First-principles data

Ho₃AlC₃ [Pnma] by r2SCAN → volume 15.3 Å³/atom
wurtzite GaN [P6₃mc] by r2SCAN → volume 11.4 Å³/atom [measured: volume 11.52 Å³/atom (diffraction)]
Ge3P4 [P-43m] by r2SCAN → volume 20.4 Å³/atom
cubic Sb₂O₃ by r2SCAN → volume 18.1 Å³/atom [measured: volume 17.34 Å³/atom (diffraction)]
Li₂GeTeO₆ [R3] by r2SCAN → volume 10.4 Å³/atom
P [P6₃/mmc] by r2SCAN → volume 26.6 Å³/atom [measured: P (Cmce): volume 19.03 Å³/atom (293 K, diffraction)]
perovskite CsCaH3 [Pm-3m] by r2SCAN → volume 19.5 Å³/atom
HgCrO(PO₄) [C2/c] by r2SCAN+U → volume 11.8 Å³/atom
FeCo₆Ga₅ [Cmmm] by r2SCAN → volume 11.6 Å³/atom
palmierite-type Ba₃Nb₂O₈ [R3̄m] by HSE06 → volume 17.5 Å³/atom [measured: volume 17.29 Å³/atom (diffraction)]
BiSc2O2 [I4/mmm] by r2SCAN → volume 17.1 Å³/atom
Ba₅Pb₃ [I4/mcm] by r2SCAN → volume 45.3 Å³/atom
Na₂AgAs [Cmcm] by r2SCAN → volume 22.6 Å³/atom [measured: Na2AgAs (C2221): volume 22.60 Å³/atom (diffraction)]
Ba₅SiO₄Cl₆ [C2/c] by r2SCAN → volume 25.0 Å³/atom [measured: volume 24.78 Å³/atom (diffraction)]
beta-Ca₃Al₂N₄ by r2SCAN → volume 13.2 Å³/atom [measured: volume 13.42 Å³/atom (293 K, diffraction)]
Li8MnO6 [R-3] by r2SCAN → volume 7.9 Å³/atom
cyclodecasulfur (S) by r2SCAN+rVV10 → volume 25.4 Å³/atom [measured: S (Fddd): volume 26.15 Å³/atom (293 K, diffraction)]
chalcopyrite CdGeAs₂ by HSE06 → volume 25.3 Å³/atom
K₃YSb₂O₆ [P3̄m1] by r2SCAN → volume 18.7 Å³/atom
Ni2Si [Pnma] by r2SCAN → volume 10.7 Å³/atom [measured: volume 10.87 Å³/atom (diffraction)]
GdGaSn2 [P4/mmm] by r2SCAN → volume 23.9 Å³/atom
FeVO₄ [I4₁md] by r2SCAN+U → volume 10.1 Å³/atom [measured: FeVO4 (Cmcm): volume 11.86 Å³/atom (diffraction)]
Ba₂SrTeO₆ [C2/m] by r2SCAN → volume 15.9 Å³/atom
ZrGeSb [P4/nmm] by r2SCAN → volume 21.2 Å³/atom
Sr₂P₂S₆ [P2₁/c] by HSE06 → volume 24.4 Å³/atom
monoclinic K₂TeBr₆ by r2SCAN+rVV10 → volume 33.0 Å³/atom [measured: volume 33.61 Å³/atom (diffraction)]
MgCdO₂ [Pna2₁] by r2SCAN → volume 13.8 Å³/atom
MgV₄O₁₀ [P1̄] by r2SCAN+U → volume 12.6 Å³/atom
gittinsite (CaZrSi₂O₇) by r2SCAN → volume 12.4 Å³/atom [measured: volume 12.38 Å³/atom (diffraction)]
BaLaPt₈B₂ [P6/mmm] by r2SCAN → volume 17.0 Å³/atom
Y₃Rh₄Ge₁₃ [Pm3̄n] by r2SCAN → volume 18.0 Å³/atom
HoS [Fm3̄m] by r2SCAN+rVV10 → volume 20.3 Å³/atom [measured: volume 20.10 Å³/atom (diffraction)]